{"compound": "V₃Re", "space_group": "P4/mmm", "method": "rSCAN", "mean density of states in a window of roughly ±0.2 eV centred on E_F [states/eV per atom]": 1.062, "average electron speed at the Fermi level [10⁵ m/s]": 3.959}
{"compound": "Mg₂TiGeO₆", "space_group": "R3", "method": "LDA", "m_e* [m_0]": 1.37}
{"compound": "GeSb₂SeTe₃", "space_group": "R3m", "system": "under uniaxial strain of -0.75% in the [11-20] direction", "method": "rev-vdW-DF2", "lattice parameter a [Å]": 4.223, "c [Å]": 40.55, "crystallographic density D_x [g/cm3]": 6.219, "average nearest-neighbour interatomic distance [Å]": 2.931, "min. Se–1NN distance [Å]": 2.863, "longest center-to-vertex distance in the Se coordination polyhedron [Å]": 3.130}
{"compound": "Cu₂HgBr₄", "space_group": "I-42m", "method": "GGA-PBEsol", "softest optical mode frequency at q = 0 (negative if unstable) [cm⁻¹]": 34.88}
{"compound": "RbCl", "space_group": "Pm-3m", "system": "+1% biaxial strain in the (110) plane", "lab value": "unstrained RbCl (Fm-3m): volume = 35.63 Å³/atom (diffraction)", "method": "GGA-PBE", "cell volume per atom [Å3/atom]": 33}
{"compound": "MnRuCo₂Si₂", "space_group": "P-3m1", "method": "LDA", "mean density of states in a window of roughly ±0.2 eV centred on E_F [states/eV per atom]": 0.566, "near-E_F spin polarization [%]": 48.33, "maximum spin magnetic moment on a single atom [μ_B]": 2.896}
{"compound": "face-centered cubic Ta", "method": "GGA-PBE", "remark": "doubtful: the cell is unstable against strain in DFT", "C11 [GPa]": 118.0, "C12 [GPa]": 227.3, "C44 [GPa]": 64.02}
{"compound": "CaPbZr₂O₆", "space_group": "P4/mmm", "method": "GGA-PBE", "computed smallest direct gap [eV]": 2.998}
{"compound": "CsCl-type PdLi", "space_group": "Pm-3m", "method": "GGA-PBEsol", "mean density of states in a window of roughly ±0.2 eV centred on E_F [states/eV per atom]": 0.356, "average electron speed at the Fermi level [10⁵ m/s]": 7.344}
{"compound": "Ni₃Fe", "space_group": "R-3m", "system": "under biaxial strain of +3% in the (0001) plane", "lab value": "unstrained Ni3Fe (Pm-3m): volume = 11.14 Å³/atom (diffraction)", "method": "GGA-PBEsol", "cell volume per atom [Å3/atom]": 11}
{"compound": "SnGe₃O₈", "space_group": "Cmmm", "system": "under uniaxial strain of +2.4% in the [010] direction", "method": "HSE06@PBE", "computed smallest direct gap [eV]": 2.862}
{"compound": "MnPtSb", "space_group": "P-43m", "lab value": "MnPtSb (half-Heusler, F-43m): ordered moment = 4.02 μB (for Mn, spin moment only, XMCD sum rules)", "method": "GGA-PBEsol", "near-E_F spin polarization [%]": 3.51, "maximum spin magnetic moment on a single atom [μ_B]": 3.780, "total energy with respect to the F-43m-ordered phase [meV per atom]": 225.4}
{"compound": "B2 ScAg", "space_group": "Pm-3m", "lab value": "a = 3.412 Å (experimental lattice constant quoted from earlier work)", "method": "GGA-PBEsol", "lattice parameter a [Å]": 3.381, "crystallographic density D_x [g/cm3]": 6.568, "average nearest-neighbour interatomic distance [Å]": 2.928}
{"compound": "GeSi₅N₈", "space_group": "I-4", "system": "under biaxial strain of +2% in the (110) plane", "method": "HSE06@PBE", "computed band gap [eV]": 4.9}
{"compound": "InGa₃P₄", "space_group": "Cm", "system": "under biaxial strain of +2.4% in the (100) plane", "method": "GGA-PBEsol", "lattice parameter a [Å]": 12.87, "b [Å]": 4.010, "c [Å]": 6.965, "crystallographic density D_x [g/cm3]": 4.205, "average nearest-neighbour interatomic distance [Å]": 2.387, "min. P–1NN distance [Å]": 2.352}
{"compound": "Ir₆MoSi₆", "space_group": "P6/mmm", "method": "revPBE", "computed band gap [eV]": 0.0}